Simulation summary

DFT-PBEsol gives Ga2Nb in P6/mmm a ρ_0λ within the basal plane of 14.72 10⁻¹⁶ Ω m² and a ρ_0 × λ (∥ c) of 8.950 10⁻¹⁶ Ω m².

DFT (LDA) gives RuSi2 in Fm-3m (on the lattice of NiSi2) a DOS within ~0.2 eV of E_F of 0.609 states/eV per atom and an average Fermi velocity of 6.350 10⁵ m/s.

DFT-PBE gives a nanosheet of ZnCaCl4 an EA of 3.9 eV.

DFT-PBEsol predicts that Co2ZrSi2 in I4/mmm has an enthalpy of formation of -0.9 eV atom⁻¹.

DFT-PBEsol predicts that PtMoCSn in P3m1 (at 12 GPa) has a DOS within ~0.2 eV of E_F of 0.639 states/eV per atom.

DFT-PBEsol gives CoRh in P3m1 an enthalpy of formation of 0.1 eV atom⁻¹.

revPBE gives NiTi2S4 in C2/m an atomic volume of 17 Å^3/atom.

PBE+D3(BJ) gives Mo3SnS5Se3 in P3m1 (-3% uniaxial strain along [11-20], other dimensions held) a calculated band gap E_g of 0.0 eV.

MACE-MPA-0+D3(BJ) (machine-learned potential) predicts that YKSi2O6 in I-42m has a softest optical mode frequency at q = 0 (negative if unstable) of 32.19 cm⁻¹.

DFT (r2SCAN) gives ZrHfN2 in Pmmn (+2% biaxial strain in the (001) plane) a unit-cell parameter a of 3.223 Å, a unit cell dimension b of 5.558 Å, a c of 5.422 Å, a crystallographic density D_x of 10.18 g/cm^3, an average nearest-neighbor distance ⟨d_NN⟩ of 2.258 Å and a shortest bond length from Hf to its first coordination sphere of 2.244 Å.

DFT (r2SCAN) gives MgHg2Te3 in I-4m2 (-1.6% uniaxial strain along [110]) an atomic volume of 35 Å^3/atom.

Experiment gives HfPbO3 (perovskite, Pbam) a band gap of 3.4 eV (optical measurement). DFT (r2SCAN) gives cubic HfPbO3 a calculated band gap E_g of 2.9 eV.

SevenNet-0+D3(BJ) (machine-learned potential) predicts that Mg4Se3Te in P3m1 has a B_0 of 48 GPa.

HSE06@PBE gives Zn2SSe in P-4m2 a calculated band gap E_g of 2.5 eV.

SevenNet-0 (machine-learned potential) predicts that Co3Cu in R-3m (remark: without LO-TO splitting) has a top zone-centre optical mode of 211 cm⁻¹.

In the lab, TaNO (P21/c) shows a smallest direct gap of 2.67 eV (powder, optical). HSE06@PBE predicts that β-TaNO in P21/c has a calculated direct gap E_g,dir of 3.533 eV.

RPBE predicts that CuCo5 in P-3m1 (+1.6% biaxial strain in the (0001) plane) has a DOS within ~0.2 eV of E_F of 1.056 states/eV per atom, an electron spin polarization in an energy window around E_F of -69.91 % and a maximum site-projected spin moment of 1.759 μB.

rVV10 predicts that W4S2Se3Te3 in P3m1 has a G_Hill of 31.46 GPa, a VRH Young's modulus of 77.55 GPa, a second-order elastic constant C11 of 155.2 GPa, a second-order elastic constant C12 of 37.86 GPa, a second-order elastic constant C13 of 13.59 GPa and a second-order elastic constant C33 of 55.59 GPa.

DFT-PBEsol predicts that Cu7InO4 in C2/m (remark: doubtful: the gap is so narrow that the bands may be inverted) has a reciprocal of the direction-averaged inverse hole effective mass of 1.393 m_e.

DFT-PBEsol gives NbAs2 in C2/m (+0.5% uniaxial strain along [100]) an energy difference ΔE with respect to the unstrained lattice of 0.377 meV per atom and a σ (uniaxial, tension positive) of 1.563 GPa.

LAK predicts that NiRu3Si8 in Pmmm has a calculated band gap E_g of 0.0 eV.

DFT-PBEsol gives Ti6ZnSn in P-6m2 (+1% biaxial strain in the (11-20) plane) an energy difference ΔE with respect to the unstrained lattice of 1.759 meV per atom and an average in-plane stress (σ_xx + σ_yy)/2 (tensile > 0) of 2.092 GPa.

PBE+D3(BJ) gives Sn3CuAu2 in P-3m1 (+2% uniaxial strain along [1-100]) a DOS within ~0.4 eV of E_F of 0.348 states/eV per atom.

DFT-PBE gives Mo10Ge3Si3 in Fmm2 (-1.2% uniaxial strain along [100]) a unit-cell parameter a of 4.903 Å, a unit cell dimension b of 13.86 Å, a c of 13.93 Å, a crystallographic density D_x of 8.860 g/cm^3, an average nearest-neighbor distance ⟨d_NN⟩ of 2.536 Å and a shortest bond length from Si to its first coordination sphere of 2.538 Å.

GFN1-xTB (tight binding) gives MoWS2Se2 in Cm (+3.6% uniaxial strain along [001]) a reciprocal of the direction-averaged inverse hole effective mass of 0.845 m_e, an energy difference ΔE with respect to the unstrained lattice of 10.41 meV per atom and a σ (uniaxial, tension positive) of 4.949 GPa.

rSCAN predicts that Bi2Fe2Sr in I4/mmm has a magnetic moment per atom of 1.1 Bohr magnetons per atom.

In experiments on unstrained TaTe4 (P4cc), the volume is 28.89 Å³/atom (diffraction). DFT (r2SCAN) predicts that TaTe4 in P4/mcc (-3.6% biaxial strain in the (001) plane) has an atomic volume of 28 Å^3/atom.

hybrid DFT (HSE06) gives Cd4SSe3 in Cm (+3% uniaxial strain along [010]) a calculated band gap E_g of 1.7 eV.

PET-MAD-S 1.6 (machine-learned potential) predicts that WTiN in Cm has an atomic volume of 12 Å^3/atom.

DFT-PBEsol predicts that Mg2GeO2Se2 in Cm has an effective mass of electrons of 0.27 m_e.

PBE+SOC gives Al2Ru3Nb in P-3m1 a DOS within ~0.2 eV of E_F of 0.459 states/eV per atom.

As measured, V2O5 (Pmmn) at ambient pressure has a density of 3.36 g/cm³ (293 K). DFT-PBEsol gives V2O5 in I4/mmm (at 12 GPa) a unit-cell parameter a of 4.896 Å, a c of 8.191 Å, a crystallographic density D_x of 3.076 g/cm^3, an average nearest-neighbor distance ⟨d_NN⟩ of 1.736 Å, a shortest bond length from V to its first coordination sphere of 1.694 Å and a d_max from V to its first coordination shell of 1.767 Å.